Simulation summary

compound & symmetry & measured & theory & remark & magnetization M [μB/atom] \\
\hline
SiN2O7 & P-1 & - & r2SCAN+rVV10 & the magnetic order is undecided & 0.1 \\
GaFeCo2 & Fm-3m & net moment 1.26 μB/atom & r²SCAN & - & 1.3 \\
Mg2MoO4 & P4122 & - & r2SCAN+U & - & 0.0 \\
Hf2TeBr2 & P63/mmc & - & r²SCAN & - & 0.0 \\